Simulation summary

Formula & Symmetry & System & measured & Theory & Remark & Result \\
\hline
cubic SrPbTi$_2$O$_6$ & Fm$\bar{3}$m & - & Pb0.5Sr0.5TiO3 (alloy): optical gap 3.55 eV (film) & PBE & - & calculated E$_{gap}$ 1.88 eV \\
M'-type YTaO$_4$ & - & - & YTaO4 (C2/c): optical gap 5.0 eV (single crystal, absorption edge from Tauc plots of polarized transmittance) & GW (G₀W₀@PBE) & - & calculated lowest direct bandgap 6.126 eV \\
D022 ZrAl3 & I4/mmm & - & - & LDA & without LO-TO splitting & highest Γ-point phonon frequency 344 cm⁻¹ \\
wurtzite InP & P6$_3$mc & - & - & PBE & - & lowest Γ-point phonon frequency excluding acoustic modes (imaginary reported as negative) 51.66 cm⁻¹ \\
monoclinic Ir$_2$CoNi$_5$Si$_8$ & Pm & at 1.5 GPa & - & vdW-DF-cx & - & electronic density of states near the Fermi level (within about 0.4 eV) 0.321 states/eV per atom \\
monoclinic Ti$_2$NiAl$_5$ & P2 & at 8 GPa & - & LDA & - & electronic density of states near the Fermi level (within about 0.2 eV) 0.563 states/eV per atom \\
GdFeCoGe2 & I-4m2 & - & - & PBEsol & - & enthalpy of formation -0.62 eV atom⁻¹ \\
rhombohedral Hf$_2$NbCr$_2$C$_5$ & R3m & spins ferromagnetic & - & PBEsol & - & net magnetic moment μ 0.25 μB/atom \\
cubic Sr$_2$ZrTiO$_6$ & Fm$\bar{3}$m & - & - & r2SCAN & - & a 8.058 Å; volumetric mass density 5.209 g cm⁻³; nearest-neighbor distance averaged over all atoms 2.146 Å; shortest Ti–neighbor distance in the first coordination shell 1.956 Å; d$_{max}$ from Ti to its first coordination shell 1.956 Å \\
rhombohedral EuMnO$_2$ & R$\bar{3}$m & +2% biaxial strain in the (0001) plane, other dimensions held & - & MACE-MPA-0 (machine-learned potential) & not the ground state & E$_{strain}$ 8.524 meV atom⁻¹; ⟨σ$_∥$⟩ (tension positive) 4.623 GPa \\
LiAlCl4 & - & sheet, on the lattice of LiGaCl4 & - & HSE06 & - & electron affinity χ 2.78 eV \\
Na3SI & R3m & - & - & PBE & - & V/N 30.3 Å3/atom \\
cubic perovskite BaZrO$_3$ & - & - & smallest direct gap 4.89 eV (cubic perovskite, UV-visible transmittance) & GW (G₀W₀@PBE) & - & calculated lowest direct bandgap 4.881 eV \\
TiNb5W2C4 & Pm & +1.6% uniaxial strain along [001], other dimensions held & - & PBEsol & - & electronic density of states near the Fermi level (within about 0.4 eV) 0.436 states/eV per atom; E$_{strain}$ 4.260 meV atom⁻¹; uniaxial tensile stress (negative in compression) 6.989 GPa \\
orthorhombic TiTaAl$_4$ & Imma & +2.4% biaxial strain in the (100) plane, other dimensions held & - & PBEsol & - & nearest-neighbor distance averaged over all atoms 2.745 Å; shortest Ta–neighbor distance in the first coordination shell 2.764 Å; d$_{max}$ from Ta to its first coordination shell 3.129 Å \\
trigonal CdHg$_5$S$_3$Te$_3$ & P3m1 & - & - & PET-OMAD-S (machine-learned potential) & - & elastic constant C$_{44}$ 11.29 GPa; VRH Poisson's ratio 0.369; polycrystalline longitudinal elastic wave velocity v$_l$ 2.942 km s⁻¹; v$_t$ (polycrystal) 1.341 km s⁻¹; θ$_D$ from elastic constants 145.2 K \\